When Co2FeSi (Fm-3m) is measured, the formation enthalpy is -154 kJ/mol, or -0.398 eV/atom (powder, 298 K, high-temperature direct synthesis calorimetry). When Co₂FeSi (space group No. 221) is calculated with r2SCAN (remark: doubtful: it includes the strain energy of another functional's geometry), the E_form is -0.32 eV/atom.